First-principles data

## Ti₃Bi₄O₁₂ [C2/m, #12]
PBE results
mean atomic volume: 13 Å3/atom
experiment: Ti3Bi4O12 (Fmmm): volume 12.97 Å³/atom (diffraction)

## Ge₃C [P2/m, #10], +2.4% biaxial strain in the (001) plane
r2SCAN results
mean atomic volume: 18 Å3/atom

## Heusler GaNi₂Ti
LAK results
mean atomic volume: 13 Å3/atom
experiment: volume 12.71 Å³/atom (diffraction)

## NaAg3I4 [P-43m], +0.75% biaxial strain in the (001) plane
GFN1-xTB (tight binding) results
mean atomic volume: 37 Å3/atom

## Al₅InP₂As₄ [Pmm2, #25], +1.2% biaxial strain in the (010) plane
GFN1-xTB (tight binding) results
mean atomic volume: 23 Å3/atom

## Fe3Co5 [Pmm2], -0.8% biaxial strain in the (010) plane
PET-OMat-S (machine-learned potential) results
mean atomic volume: 10 Å3/atom

## SnGe₂SiO₈ [C2, #5]
PBEsol results
mean atomic volume: 15 Å3/atom

## Ni₄WTi [C2/m, #12], +2% biaxial strain in the (010) plane
PBE results
mean atomic volume: 13 Å3/atom

## ordered CdS₀.₅Se₀.₅ [R3m, #160]
PBE+D3(BJ) results
mean atomic volume: 27 Å3/atom

## NbNO [I4₁md, #109], +1% uniaxial strain along [110]
PET-OMat-S (machine-learned potential) results
mean atomic volume: 14 Å3/atom
experiment: unstrained NbNO (P21/c): volume 10.65 Å³/atom (diffraction)

## ordered Zr₀.₂₅Ti₀.₇₅O₂ [P4̄m2, #115], -2.4% biaxial strain in the (110) plane
GFN1-xTB (tight binding) results
mean atomic volume: 11 Å3/atom

## Ni₂Pt₂CoSi₄ [P3m1, #156], -0.5% uniaxial strain along [0001]
SevenNet-0 (machine-learned potential) results
mean atomic volume: 14 Å3/atom